Measurements on BiSe (Fm-3m) find a volume of 26.87 Å³/atom (diffraction). At the rVV10 level, nevskite (BiSe) shows a volume of 31.1 Å3/atom.
According to DFT (r2SCAN), trigonal BaMgAg2As2O8 (space group P-3) has a polycrystalline shear modulus in the Voigt-Reuss-Hill approximation of 38.80 GPa, a modulus of elasticity (Hill average) of 101.9 GPa, an elastic stiffness c11 of 168.6 GPa, an elastic stiffness c12 of 88.33 GPa and an elastic stiffness c13 of 52.01 GPa.
At the rev-vdW-DF2 level, monoclinic YAlCl6 (space group C2) (ε_biax = -2% in the (001) plane) shows a hole effective mass (harmonic mean over directions) of 1.731 m₀, a strain energy per atom of 4.825 meV atom⁻¹ and a mean biaxial stress (tension positive) of -1.295 GPa.
According to PET-OMat-S (machine-learned potential), tetragonal Ba2CoKN (space group P4/mmm) has a lowest zone-centre optic mode frequency (negative when imaginary) of 27.54 cm^-1.